We ran DFT-HSE06 on GaIn3P3As (Cm, no. 8) (+1.2% biaxial strain parallel to (001)) and found that its cell length a is 13.86 Å, its lattice constant b is 4.177 Å, its unit-cell parameter c is 7.110 Å, its density ρ is 4.777 g/cm^3, its average nearest-neighbor distance is 2.493 Å and its shortest In–neighbor distance in the first coordination shell is 2.542 Å. When VMnGa (I4mm) (+1.5% uniaxial strain along [001]) is calculated with DFT-r2SCAN, the cell length a is 2.954 Å, the unit-cell parameter c is 8.648 Å, the density ρ is 7.730 g/cm^3, the average nearest-neighbor distance is 2.457 Å, the shortest Ga–neighbor distance in the first coordination shell is 2.586 Å and the first-shell Ga bond distance (max.) is 2.954 Å. When SrLi2GeS2Se2 (C2) is calculated with DFT-PBEsol, the cell length a is 10.25 Å, the lattice constant b is 6.691 Å, the unit-cell parameter c is 6.695 Å, the density ρ is 3.749 g/cm^3, the average nearest-neighbor distance is 2.420 Å and the cell angle beta (conventional cell) is 130.1 deg. We ran DFT-r2SCAN on ordered Ga0.5Al0.5P (P2_1/m, no. 11) and found that its cell length a is 6.662 Å, its lattice constant b is 3.852 Å, its unit-cell parameter c is 6.812 Å, its density ρ is 3.187 g/cm^3, its average nearest-neighbor distance is 2.296 Å and its cell angle beta (conventional cell) is 109.0 deg. When V2B3 (Cmcm) (-1% biaxial strain in the (001) plane) is calculated with DFT-r2SCAN, the cell length a is 2.992 Å, the lattice constant b is 18.16 Å, the unit-cell parameter c is 2.980 Å, the density ρ is 5.511 g/cm^3, the average nearest-neighbor distance is 1.926 Å and the shortest B–neighbor distance in the first coordination shell is 1.711 Å. When V2B3 (Cmcm) is measured, a = 3.06, b = 18.429, c = 2.984 Å (diffraction, on the paper's own axes). When C3BrN (P21/m) (at 2 GPa) is calculated with HSE06+D3, the cell length a is 4.951 Å, the lattice constant b is 5.908 Å, the unit-cell parameter c is 5.911 Å, the density ρ is 2.521 g/cm^3, the average nearest-neighbor distance is 1.298 Å and the shortest C–neighbor distance in the first coordination shell is 1.159 Å. When ZnBe3SeTe3 (Pm, no. 6) (-1% biaxial strain parallel to (100)) is calculated with DFT-HSE06, the cell length a is 6.946 Å, the lattice constant b is 3.946 Å, the unit-cell parameter c is 6.873 Å, the density ρ is 5.175 g/cm^3, the average nearest-neighbor distance is 2.368 Å and the shortest Se–neighbor distance in the first coordination shell is 2.298 Å. When ordered Mg0.5Cd0.5S (R3m, no. 160) (pressure: 6 GPa) is calculated with DFT-r2SCAN, the cell length a is 3.968 Å, the unit-cell parameter c is 19.42 Å, the density ρ is 3.778 g/cm^3, the average nearest-neighbor distance is 2.403 Å, the shortest S–neighbor distance in the first coordination shell is 2.373 Å and the first-shell S bond distance (max.) is 2.479 Å. We ran DFT-r2SCAN on SnSi3 (Cmcm) (-2% biaxial strain in the (001) plane) and found that its cell length a is 7.989 Å, its lattice constant b is 11.29 Å, its unit-cell parameter c is 4.048 Å, its density ρ is 3.692 g/cm^3, its average nearest-neighbor distance is 2.422 Å and its shortest Sn–neighbor distance in the first coordination shell is 2.491 Å. When ZrV4W (F-43m) (at 3 GPa) is calculated with DFT-r2SCAN, the cell length a is 7.105 Å, the density ρ is 8.867 g/cm^3, the average nearest-neighbor distance is 2.653 Å, the shortest V–neighbor distance in the first coordination shell is 2.507 Å, the first-shell V bond distance (max.) is 2.517 Å and the volumetric change is -1.501 %. We ran DFT-r2SCAN on scheelite-type ScVO4 (I41/a) (-1.5% biaxial strain in the (001) plane) and found that its cell length a is 4.779 Å, its unit-cell parameter c is 10.78 Å, its density ρ is 4.315 g/cm^3, its average nearest-neighbor distance is 1.792 Å, its shortest V–neighbor distance in the first coordination shell is 1.720 Å and its first-shell V bond distance (max.) is 1.720 Å. Experimentally, unstrained ScVO4 (I41/amd) has a density of 3600 kg/m³. We ran DFT-PBEsol on the Ru-Pt-Ni compound Ru2PtNi (Pmmm, no. 47) and found that its cell length a is 2.652 Å, its lattice constant b is 3.765 Å, its unit-cell parameter c is 5.246 Å, its density ρ is 14.45 g/cm^3 and its average nearest-neighbor distance is 2.525 Å.